{"compound": "SrRuPF", "space_group": "P4/nmm", "system": "(100) surface, film thickness 4.0 Å", "method": "HSE06 hybrid DFT", "ionization energy [eV]": 4.18}
{"compound": "K₆CuSi₂O₈", "space_group": "P1̄", "system": "point defect P_O (site 4 of 4), 1/16 substitution", "method": "vdW-DF2", "remark": "doubtful: it includes the strain energy of another functional's geometry", "substitution energy E_sub [eV]": 5.88}
{"compound": "Nb₅Ge", "space_group": "Cmmm", "system": "neutral point defect V_Nb (site 1 of 3), Ge-rich limit, 24-atom supercell", "method": "r2SCAN meta-GGA", "defect formation energy [eV]": 1.40}
{"compound": "double perovskite Sr₂GaTaO₆", "space_group": "Fm3̄m", "method": "HSE06 hybrid DFT", "calculated largest spacing between adjacent energy levels near the Fermi level [eV]": 5.630, "calculated E_LUMO − E_HOMO [eV]": 5.630}
{"compound": "TiCoAgAl", "space_group": "P4mm", "method": "SOGGA", "remark": "doubtful: it includes the strain energy of another functional's geometry", "heat of formation [eV per atom]": -0.30}
{"compound": "Ag₅AuGe₂", "space_group": "Amm2", "method": "PET-MAD-S 1.6 (machine-learned potential)", "volume [A^3/atom]": 17.4}
{"compound": "HfZr₃MoC₅", "space_group": "R3m", "system": "point defect B_C (site 3 of 5), 1/15 substitution", "method": "HSE06 hybrid DFT", "near-Fermi-level density of states (DOS, window half-width ≈ 0.4 eV) [states/eV per atom]": 0.182}
{"compound": "beta-CuAlCl₄", "lab value": "CuAlCl4 (P-42c): optical gap = 4.39 eV (powder, diffuse reflectance)", "method": "HSE06 hybrid DFT", "calculated largest spacing between adjacent energy levels near the Fermi level [eV]": 4.591, "calculated E_LUMO − E_HOMO [eV]": 4.591}
{"compound": "Ca8Pt5Au", "space_group": "I-4", "system": "neutral Ca vacancy (site 1 of 2), 28-atom cell, from the pure elements", "method": "DFT (PBEsol)", "defect formation energy [eV]": 1.46}
{"compound": "Sr₃Ag₉Zn₂", "space_group": "Immm", "method": "HISS", "near-Fermi-level density of states (DOS, window half-width ≈ 0.4 eV) [states/eV per atom]": 0.328}
{"compound": "SrLa₃Rh₈", "space_group": "R3m", "system": "neutral point defect V_La (next to 1 La, 12 Rh and 3 Sr), relative to the pure elements, supercell of 36 atoms", "method": "SevenNet-0 (machine-learned potential)", "defect formation energy [eV]": 2.41}
{"compound": "Rh₃Sn₄", "space_group": "C2/m", "system": "(100) surface, film thickness 6.3 Å", "method": "r2SCAN+rVV10", "near-Fermi-level density of states (DOS, window half-width ≈ 0.2 eV) [states/eV per atom]": 0.547}
{"compound": "Ca2PbBr6", "space_group": "P-31m", "system": "(10-11) surface, 9.0 Å film", "method": "HSE12", "remark": "doubtful: it includes the strain energy of another functional's geometry", "surface formation energy [J/m2]": 0.16}
{"compound": "Mo₂CoAl₉", "space_group": "P1", "system": "neutral point defect Al_Mo (next to 9 Al and 3 Co), relative to the pure elements, supercell of 36 atoms", "method": "r2SCAN meta-GGA", "defect formation energy [eV]": -0.31}
{"compound": "φ-AgIn₂", "system": "point defect Al_In, 25% Al-doped", "method": "HSE06 hybrid DFT", "near-Fermi-level density of states (DOS, window half-width ≈ 0.4 eV) [states/eV per atom]": 0.322}
{"compound": "Hf₃NbC₂Si₂", "space_group": "P3m1", "system": "(112̄0) surface, film thickness 4.8 Å", "method": "TM", "near-Fermi-level density of states (DOS, window half-width ≈ 0.2 eV) [states/eV per atom]": 0.736}
{"compound": "ScPdSi", "space_group": "Pnma", "system": "(001) surface, film thickness 3.7 Å", "lab value": "bulk ScPdSi (Pnma): band gap = 0 eV (a metal, no gap)", "method": "HSE06 hybrid DFT", "calculated band gap [eV]": 0.00}
{"compound": "Pd12Au3Bi", "space_group": "P4/mmm", "system": "neutral Au vacancy (site 2 of 2), 32-atom cell", "method": "TM", "near-Fermi-level density of states (DOS, window half-width ≈ 0.4 eV) [states/eV per atom]": 1.094}
{"compound": "tetragonal PbTiO₃", "system": "point defect Sb_Pb, 1/8 substitution", "method": "r2SCAN meta-GGA", "remark": "doubtful", "total magnetization of the cell [μB]": 0.111, "maximum local spin moment [μB]": 0.014}
{"compound": "InGaTe₃", "space_group": "Cc", "system": "(010) surface, film thickness 12.8 Å", "method": "HSE12s", "calculated band gap [eV]": 1.59}
{"compound": "Cs2CuMnCl6", "space_group": "I4/mmm", "system": "(100) surface, 7.2 Å film", "method": "HISS", "ionization energy [eV]": 6.57}
{"compound": "Hf₃VC₂As₂", "space_group": "P3m1", "system": "neutral point defect v_Hf (site 3 of 3), relative to the pure elements, supercell of 32 atoms", "method": "r2SCAN+SOC", "remark": "doubtful: it includes the strain energy of another functional's geometry", "defect formation energy [eV]": 5.02}
{"compound": "NaAg₃S₂", "space_group": "Fd3̄m", "system": "point defect Ni_Ag, 1/12 substitution", "method": "HSE06 hybrid DFT", "calculated largest spacing between adjacent energy levels near the Fermi level [eV]": 1.731, "calculated E_LUMO − E_HOMO [eV]": 1.731, "total magnetization of the cell [μB]": 1, "maximum local spin moment [μB]": 0.975}
{"compound": "ZrTiPdIn", "space_group": "P4mm", "method": "r2SCAN+D3(BJ)", "near-Fermi-level density of states (DOS, window half-width ≈ 0.4 eV) [states/eV per atom]": 0.959}